Calculated properties

compound & space group & measured & functional & volume [Å3/atom] \\
\hline
NaGaH$_4$ (sodium tetrahydrogallate) & Cmcm & volume 13.32 Å³/atom (diffraction) & r²SCANh & 13.0 \\
tantalum nickel hydride (Ta$_4$NiH$_5$) & I$\bar{4}$m2 & - & r2SCAN meta-GGA & 9.5 \\